{"formula": "lithium bismuthate", "sg": "R-3c", "case": "pressurized to 4 GPa", "expt.": "LiBiO3 (Pccn) at ambient pressure: band gap 1.63 eV", "xc": "HSE06+D3(BJ)", "calculated VBM–CBM gap [eV]": 1.88}
{"formula": "HfO2PbS", "sg": "P4/mmm", "xc": "GGA-PBE", "calculated VBM–CBM gap [eV]": 1.46}
{"formula": "La2O6RuTi", "sg": "P4/mmm", "case": "pressurized to 6 GPa", "xc": "r²SCAN", "calculated VBM–CBM gap [eV]": 0.00}
{"formula": "2H-gallium phosphide", "case": "(10-10) biaxial strain, ε = +1.6%", "expt.": "GaP (P63mc): band gap 2.19 eV (nanostructure, film, 10 K, photoluminescence excitation)", "xc": "PBE0@PBE", "calculated VBM–CBM gap [eV]": 2.60}